{"compound": "NaBiSe2", "space_group": "R-3m", "method": "TASK", "mean electron mass [m_e]": 0.25}
{"compound": "trigonal Ba₂HfZrTe₆", "space_group": "P3̄m1, No. 164", "system": "at a pressure of 3 GPa", "method": "PET-OMat-S (machine-learned potential)", "volume [Å³/atom]": 32.3}
{"compound": "orthorhombic RuNiGe₂", "space_group": "Pmn2₁, No. 31", "system": "biaxial ε_∥ = -1%, (010) plane", "method": "r2SCAN meta-GGA", "volume [Å³/atom]": 13.9}
{"compound": "LaYSc2O6", "space_group": "P4/mmm", "method": "DFT (PBE)", "mean electron mass [m_e]": 0.63}
{"compound": "BaCaTi2O6", "space_group": "P4mm", "method": "DFT (PBE)", "remark": "doubtful", "lattice constant c [Å]": 4.243}
{"compound": "ideal beta-cristobalite GeO2", "space_group": "Fd-3m", "method": "DFT (PBEsol)", "remark": "doubtful", "hole mass (harmonic mean over directions) [m_e]": 1.881}
{"compound": "monoclinic ordered RuGe₀.₅Si₀.₅", "space_group": "P2₁/m, No. 11", "method": "PET-OMat-S (machine-learned potential)", "remark": "without LO-TO splitting", "top optical phonon [cm-1]": 384}
{"compound": "trigonal In₂AlP₂As", "space_group": "P3m1, No. 156", "system": "in the In₂GaP₂As lattice", "method": "r2SCAN meta-GGA", "bulk modulus [GPa]": 71}
{"compound": "cubic CoPd", "space_group": "Fd3̄m, No. 227", "measured": "Co0.5Pd0.5 (alloy, Fm-3m): ordered moment 1.97 μB (for Co, magnetic diffuse neutron scattering)", "method": "DFT (PBEsol)", "density of states within about 0.4 eV of the Fermi level [states/eV per atom]": 1.216, "spin polarisation near the Fermi level [%]": -72.20, "largest spin moment on one atom [μB]": 1.978}
{"compound": "AuBNBr", "space_group": "P3m1", "method": "rev-vdW-DF2", "volume [Å³/atom]": 16.3}
{"compound": "monoclinic Ir₃PdGeSi₃", "space_group": "Pm, No. 6", "method": "PET-OMat-S (machine-learned potential)", "remark": "without LO-TO splitting", "top optical phonon [cm-1]": 396}
{"compound": "AlB2-type hafnium diboride", "system": "biaxial ε_∥ = +0.8%, (0001) plane", "method": "DFT-LDA", "remark": "without LO-TO splitting", "top optical phonon [cm-1]": 815}
{"compound": "monoclinic Co₂SiWO₇", "space_group": "Cm, No. 8", "method": "DFT (PBEsol)", "net moment [μB/atom]": 0.55}
{"compound": "TaMoS₄", "system": "nanosheet, in the TaMoSe₄ lattice", "method": "WC", "density of states within about 0.2 eV of the Fermi level [states/eV per atom]": 0.384}
{"compound": "Ga2Al2PAs3", "space_group": "Amm2", "method": "GFN1-xTB (tight binding)", "volume [Å³/atom]": 22.5}
{"compound": "orthorhombic Al₃PAsSb", "space_group": "Imm2, No. 44", "method": "GW (G0W0 from PBE)", "calculated band gap [eV]": 1.74}
{"compound": "trigonal Ga₂AlP₂Sb", "space_group": "P3m1, No. 156", "method": "DFT-LDA", "bulk modulus [GPa]": 74}
{"compound": "CdIn2GeO6", "space_group": "P-6m2", "method": "DFT (PBEsol)", "density of states within about 0.2 eV of the Fermi level [states/eV per atom]": 0.084}
{"compound": "LuTlSSe", "space_group": "R3m", "method": "r2SCAN meta-GGA", "hole mass (harmonic mean over directions) [m_e]": 0.319}
{"compound": "monoclinic ordered Sn₀.₂₅Ge₀.₇₅O₂", "space_group": "C2/m, No. 12", "system": "ε_[001] = +1%, uniaxial", "method": "HSE06@PBE", "calculated smallest direct gap [eV]": 3.392}
{"compound": "PbBi", "space_group": "Fm-3m", "method": "PET-OMat-S (machine-learned potential)", "longitudinal speed of sound in a polycrystal [km/s]": 2.510, "transverse speed of sound in a polycrystal [km/s]": 1.179, "elastic Debye temperature [K]": 121.4}
{"compound": "orthorhombic VNbO₄", "space_group": "Imm2, No. 44", "method": "DFT (PBE)", "lattice constant a [Å]": 3.999, "lattice constant b [Å]": 6.218, "lattice constant c [Å]": 8.726, "density [g/cm³]": 3.181, "mean distance to the nearest neighbour [Å]": 1.875}
{"compound": "tetragonal Ba₂Zn₃As₂O₂", "space_group": "I4/mmm, No. 139", "system": "in the Sr₂Zn₃As₂O₂ lattice", "method": "SevenNet-0 (machine-learned potential)", "remark": "without LO-TO splitting", "top optical phonon [cm-1]": 410}
{"compound": "trigonal ScYAl₂O₆", "space_group": "P3̄m1, No. 164", "method": "GW (G0W0 from PBE)", "calculated smallest direct gap [eV]": 5.937}